Formula & Symmetry & Case & Functional & Remark & Result & experiment \\
\hline
ordered Ga$_{0.875}$Al$_{0.125}$N & Cm, #8 & [010] axis strained uniaxially by -1.5% & GLLB-SC & - & harmonic mean of the directional hole effective masses 0.559 m_0 & - \\
NiSnO2Cl2 & - & sheet, -0.75% uniaxial strain along a shortest lattice vector & HSEsol & - & largest on-site spin moment 1.658 Bohr magnetons & - \\
cubic antiperovskite Ca3GeO & Pm-3m & - & r²SCAN & - & cell volume per atom 21.0 Å³/atom & volume 21.14 Å³/atom (diffraction) \\
Mo4S6SeTe & P3m1 & - & rev-vdW-DF2 & doubtful: the gap is so narrow that the bands may be inverted & harmonic mean of the directional hole effective masses 1.073 m_0 & - \\